Computed values

Ge$_2$Te$_3$ (space group P$\bar{3}$1m, trigonal) by Boltzmann equation in r²SCAN+D4 → fraction of the phonon thermal conductivity carried by interband tunneling at 300 K (r2SCAN BTE) 6.00 %, r2SCAN+vdW average phonon linewidth-to-frequency ratio at 300 K 2.8 %
Cd$_4$Er (space group Imma, orthorhombic), (121) surface plane by r2SCAN → surface energy σ 0.78 J/m2
In$_5$S$_7$ (space group C2/m, monoclinic) by phonons alone in r²SCAN, at 300 K → r2SCAN electron mean free path at 300 K, including any spin-orbit correction 6.9 nm, intrinsic (phonon-limited) resistivity ρ$_e$-ph at T = 300 K (r²SCAN plus SOC correction, if any) 110.16 μΩ·cm
orthorhombic barium disilicide (space group Pnma, orthorhombic), start: r²SCAN by GW (G₀W₀@r²SCAN) → theoretical band gap E$_g$ 1.44 eV [measured: band gap = 1.3 eV (orthorhombic, BaSi2 type, 300 K, indirect; one of two listed values)]
Li2ZnF4 (space group Imma), (110) surface by r2SCAN → surface energy σ 0.54 J/m2
Y10In3Bi3 (space group P-62m), wavelength: 633, thickness: 10 by PBEsol, from the optical spectrum → ħω_p (Drude) 1.55 eV
AsMgPSi (space group Cc, monoclinic) by r2SCAN → formation energy per atom -0.47 eV atom⁻¹
NiGeTeO6 (space group P312) by r²SCAN+U → volume 10.6 Å3/atom
Mn$_3$Ta (space group P3m1, trigonal), (11$\bar{2}$0) surface plane by r2SCAN → surface energy σ 2.22 J/m2
LiNiZn$_3$ (space group Cmcm, orthorhombic) by r2SCAN → formation energy per atom -0.20 eV atom⁻¹
monoclinic arsenic telluride by r²SCAN+D4 → density 5.98 g/cm3, formation energy with respect to competing phases -3 meV atom⁻¹ [measured: density = 6 g/cm³ (300 K)]
wurtzite-stannite copper cadmium germanium sulfide (space group Pmn2$_1$, orthorhombic) by Boltzmann equation in r²SCAN → fraction of the phonon thermal conductivity carried by interband tunneling at 300 K (r2SCAN BTE) 3.00 %, κ$_L$ anisotropy (max/min) at 300 K from the r²SCAN phonon BTE 1.27, worst-direction phonon thermal conductivity k$_{ph}$ at 300 K (Boltzmann transport, r2SCAN) 3.88 W/m-K, mean relative spectral width of the phonon modes at 300 K from Boltzmann transport theory at the r²SCAN level 2.70 %, r2SCAN direction-averaged lattice thermal conductivity κ$_L$ at 300 K 4.52 W/m-K
Ru$_2$Si$_2$Th (space group I4/mmm, tetragonal) by r2SCAN → plasma frequency anisotropy ω$_p$,mid/ω$_p$,max along the principal axes 0.61, solar absorptance of a flat surface 51 %, light transmittance τ$_v$ of a layer of thickness 10 nm under daylight illumination 27 %, −Re(ε)/Im(ε) at a wavelength of 633 nm 0.00, power reflection coefficient at 633 nm 45 %, absolute reflectance anisotropy between polarizations at 633 nm 8 points
NaTl2MoF6 (space group Fm-3m), (331) surface by r²SCAN+U → surface energy σ 0.43 J/m2
MgO$_4$PtZn (space group Imma, orthorhombic) by r2SCAN → maximum directional lattice thermal conductivity at 300 K from the Boltzmann transport equation with r2SCAN 49.27 W/m-K
La6N5 (space group C2/m) by r2SCAN → volume 20.4 Å3/atom
α-zinc sulfate, (011) surface plane by r2SCAN → IP 8.16 eV
Pb$_4$S$_5$Sn (space group I4/mmm, tetragonal) by r²SCANh → theoretical band gap E$_g$ 0.54 eV [measured: Pb0.8Sn0.2S (alloy, Pnma): band gap = 1.22 eV (295 K, diffuse reflectance)]
GdNi (space group Cmcm, orthorhombic) by r2SCAN → modulus of rigidity (G) 21 GPa, Young's modulus 58 GPa
CaCu$_2$S$_2$ (space group P$\bar{3}$m1, trigonal) by an optimally tuned hybrid (PBE-based, with a spin-orbit correction) → theoretical E$_g$^dir − E$_g$ (optimally tuned hybrid) 0.00 eV
actinium nitride (AcN) (space group Fm$\bar{3}$m, cubic) by HSE06 → formation energy per atom -1.10 eV atom⁻¹
Ca$_2$Ga$_2$O$_5$ (space group Pbca, orthorhombic), (111) surface plane by r2SCAN → surface energy σ 1.19 J/m2
As$_3$Ga$_5$GeTe (space group P1, triclinic) by r²SCAN+rVV10 → modulus of rigidity (G) 42 GPa, Young's modulus 103 GPa
γ-zinc phosphate (space group P2$_1$/c, monoclinic), temperature: 300 by r2SCAN → lattice thermal conductivity along the c axis at 300 K (BTE, r2SCAN) 1.67 W/m-K
BiGa$_2$S$_4$ (space group P4/nnc, tetragonal) by HSE06 with spin-orbit coupling where it matters, at 300 K → m*$_{DOS}$,h (HSE06) 3.79 m_0
BeHg$_2$Te$_3$ (space group Cmc2$_1$, orthorhombic) by Boltzmann equation in r²SCAN → fraction of the phonon thermal conductivity carried by interband tunneling at 300 K (r2SCAN BTE) 10.95 %, κ$_L$ anisotropy (max/min) at 300 K from the r²SCAN phonon BTE 1.30, worst-direction phonon thermal conductivity k$_{ph}$ at 300 K (Boltzmann transport, r2SCAN) 0.64 W/m-K, mean relative spectral width of the phonon modes at 300 K from Boltzmann transport theory at the r²SCAN level 4.71 %, r2SCAN direction-averaged lattice thermal conductivity κ$_L$ at 300 K 0.737 W/m-K
Hf$_2$N$_2$Ni (space group P$\bar{3}$m1, trigonal) by r2SCAN → formation energy per atom -1.03 eV atom⁻¹
As$_3$Mg$_2$PSn$_2$ (space group C2, monoclinic) by r²SCAN+rVV10 → magnetic moment 0.00 μB per atom
chalcopyrite BeP$_2$Sn by r²SCAN+rVV10, harmonic → lowest Γ-point optical phonon frequency (r2SCAN, negative if imaginary) 105 cm^-1, highest Γ-point phonon frequency without LO-TO splitting (r2SCAN) 578 cm^-1, minimum r2SCAN phonon frequency at cell-doubling zone-boundary points (negative if imaginary) 75 cm^-1, largest imaginary phonon frequency (r2SCAN, given as negative, 0 if none) 0 cm^-1, maximum phonon frequency (r2SCAN) 599 cm^-1, average phonon frequency (r2SCAN) 308 cm^-1
2H-LiNbSe$_2$ (space group P6$_3$/mmc, hexagonal) by a photodiode's simulation (drift-diffusion, with HSE06's gap and AMSET on r²SCAN's bands) → bandwidth (BW) as a photodiode 6.32 GHz, product of 3 dB bandwidth and QE 6.32 GHz, J$_{sat}$ 537.7 A/cm², QE at 355 nm 100 %
S$_2$Sc$_3$Si (space group Immm, orthorhombic), (010) surface plane by PBEsol → work function Φ 3.43 eV
Ti2AlB2 (space group P-6m2) by r2SCAN → volume 12.0 Å3/atom